Crystal & Space group & Case & Functional & Remark & Result & observed \\
\hline
HfSi3O8 & C222 & - & mBJ & - & effective mass of electrons 0.52 m₀ & - \\
Pb2TiSnO6 & No. 123 & - & DFT (PBE) & - & calculated energy gap 1.85 eV & - \\
AlZrTaC3 & No. 12 & - & DFT-LDA & doubtful: it includes the strain energy of another functional's geometry & ΔHf -0.33 eV/atom & - \\
cubic hafnia & No. 225 & - & DFT-LDA & - & calculated energy gap 3.69 eV & HfO2 (phase not stated): band gap 5.8 eV \\
ordered Cd0.5Zn0.5Te & No. 25 & under biaxial strain of +1.5% in the (001) plane & DFT (PBE) & - & directional harmonic mean hole mass ⟨1/mh*⟩⁻¹ 0.152 m₀; elastic strain energy 1.927 meV/atom; average in-plane normal stress (+ tensile, − compressive) 0.686 GPa & - \\
Zn3SSe2 & Imm2 & - & DFT (PBEsol) & - & directional harmonic mean hole mass ⟨1/mh*⟩⁻¹ 0.259 m₀ & - \\
MoFeCu2 & No. 47 & - & DFT (PBEsol) & - & atomic volume 12.3 Å³/atom & - \\
PdTe2 & P-3m1 & - & r2SCAN meta-GGA & - & density of electronic states g(E) within roughly 0.2 eV on either side of the Fermi level 0.455 states/eV per atom & - \\
IrCo2NiSi8 & No. 12 & - & r2SCAN meta-GGA & - & ρ 6.204 g/cm³; mean distance to the closest neighbouring atom 2.304 Å; lattice parameter a 12.74 Å; b-axis lattice constant 3.805 Å; length of lattice vector c 6.643 Å; angle between the a and c axes of the conventional cell 99.53 degrees & - \\
cubic double perovskite Ba2AgO6I & - & at 12 gigapascals & PBE+D3(BJ) & - & atomic volume 14.0 Å³/atom & - \\
Sr2TiTaO6 & No. 123 & -1.5% [100] uniaxial strain & PBE+rVV10L & - & calculated energy gap 0.00 eV & - \\
Na4MnF7 & No. 119 & - & PBE+U & - & maximum spin magnetic moment on a single atom 3.830 Bohr magnetons & - \\
Hf2NbN3 & No. 164 & - & DFT (PBEsol) & - & density of electronic states g(E) within roughly 0.2 eV on either side of the Fermi level 0.337 states/eV per atom & - \\
NiAs-type BeTe & P63/mmc & - & DFT (PBE) & - & atomic volume 19.3 Å³/atom & - \\
LaNbO4 & Pmc21 & - & DFT (PBEsol) & - & ρ 6.036 g/cm³; mean distance to the closest neighbouring atom 2.033 Å; lattice parameter a 5.434 Å; b-axis lattice constant 5.518 Å; length of lattice vector c 5.428 Å; avg. NN distance at the La site (6 neighbors) 2.468 Å & LaNbO4 (monoclinic, C2/c): density 5.906 g/cm³ (powder, X-ray density, XRD unit cell) \\
CoZrP2 & P4/nmm & - & DFT (PBE) & without LO-TO splitting & highest phonon wavenumber at q = 0 (without LO–TO splitting) 381 1/cm & - \\
TaRhTe4 & - & 2D sheet & DFT (PBEsol) & - & work function 4.49 eV & - \\
InYAl2N4 & No. 111 & under biaxial strain of +0.5% in the (110) plane & DFT (PBE) & - & effective mass of electrons 0.21 m₀ & - \\
InGa2AlO6 & Cm & -1% uniaxial strain along [001] & DFT (PBE) & doubtful & directional harmonic mean hole mass ⟨1/mh*⟩⁻¹ 3.024 m₀ & - \\
In2Ga3AlP6 & No. 156 & - & SevenNet-l3i5 (machine-learned potential) & without LO-TO splitting & highest phonon wavenumber at q = 0 (without LO–TO splitting) 394 1/cm & - \\
Hf4Al2CN & No. 164 & under biaxial strain of +1.5% in the (0001) plane & DFT-LDA & - & atomic volume 15.7 Å³/atom & - \\
HgSiNP & No. 156 & +0.75% [11-20] uniaxial strain & DFT (PBE) & - & average transverse strain -0.174 % & - \\
cubic perovskite SrNbO3 & Pm-3m & - & DFT (PBEsol) & - & ρ 5.848 g/cm³; mean distance to the closest neighbouring atom 2.176 Å; lattice parameter a 4.019 Å; avg. NN distance at the Sr site (12 neighbors) 2.842 Å & a = 4.02 Å (cubic perovskite) \\
HfTiNb2Si4 & No. 6 & under biaxial strain of +0.75% in the (100) plane & rev-vdW-DF2 & - & density of electronic states g(E) within roughly 0.2 eV on either side of the Fermi level 0.502 states/eV per atom & - \\